* hexagonal Br3CuPRb4 in P-6m2, at 2 gigapascals: GGA-PBE volume 37.2 Å³ per atom
* trigonal Al3As2Ga3N4 in P3m1: GGA-PBEsol volume 14.2 Å³ per atom
* tetragonal GaInLa2O6 in P4/mmm: LDA volume 12.5 Å³ per atom
* tetragonal O3PbZr in P4mm, -1.5% biaxial strain parallel to (001): GGA-PBE volume 14.9 Å³ per atom [experiment: unstrained O3PbZr (Pbam): volume 14.25 Å³/atom (300 K, diffraction)]
* lithium niobite (LiNbO2), +0.5% biaxial strain parallel to (0001): WC volume 9.6 Å³ per atom [experiment: unstrained LiNbO2 (P63/mmc): volume 9.66 Å³/atom (diffraction)]
* Ni in Fm-3m: SCAN volume 10.3 Å³ per atom [experiment: volume 10.94 Å³/atom (293 K, diffraction)]
* orthorhombic O4PbSr2 in Pbam: MACE-MPA-0 (machine-learned potential) volume 16.1 Å³ per atom [experiment: volume 15.47 Å³/atom (diffraction)]
* monoclinic Al2BGaN4 in Pm: GGA-PBE volume 9.7 Å³ per atom
* VMoS2Se2 in P-6m2, at 4.5 GPa: LDA volume 16.7 Å³ per atom
* trigonal AlGa3N4 in P3m1: GFN1-xTB (tight binding) volume 12.8 Å³ per atom
* cubic Br6Cs2PbSn in Fm-3m: r²SCAN volume 40.7 Å³ per atom
* hexagonal MoO4W in P-6m2, -2% biaxial strain parallel to (0001): optB88-vdW volume 11.1 Å³ per atom
* tetragonal Hg2STe in P-4m2: Stillinger-Weber (force field) volume 29.1 Å³ per atom
* trigonal CdClPbSb in P3m1: rev-vdW-DF2 volume 30.8 Å³ per atom
* monoclinic HfO8Ti2V in P2: GGA-PBEsol volume 10.5 Å³ per atom
* monoclinic AlAs3GaIn2P in Cm, +1.2% biaxial strain parallel to (001): GGA-PBEsol volume 25.0 Å³ per atom
* tetragonal As2GeS2Te2 in I-4m2: PET-MAD-S 1.6 (machine-learned potential) volume 24.7 Å³ per atom
* tetragonal GeInS4Sb in I-4m2: PET-OMAD-S (machine-learned potential) volume 21.6 Å³ per atom
* cubic Sr2NiWO6 in Fm-3m: r²SCAN volume 12.3 Å³ per atom [experiment: Sr2NiWO6 (I4/m): volume 12.22 Å³/atom (diffraction)]
* cubic Cr4FeNiS8 in F-43m: GGA-PBEsol (remark: not the ground state) volume 15.8 Å³ per atom
* Ge9Si in R3m, -3.6% biaxial strain in the (0001) plane: LDA volume 20.3 Å³ per atom
* rhombohedral RbS2Y in R-3m: PET-MAD-S 1.6 (machine-learned potential) volume 27.4 Å³ per atom [experiment: volume 26.95 Å³/atom (302 K, diffraction)]
* rhombohedral CaMgOS in R3m: BLYP (remark: doubtful: the cell's symmetry or starting geometry may have kept it from a lower structure) volume 16.7 Å³ per atom
* cubic CaHf2O6Sr in Fm-3m: GGA-PBE volume 14.0 Å³ per atom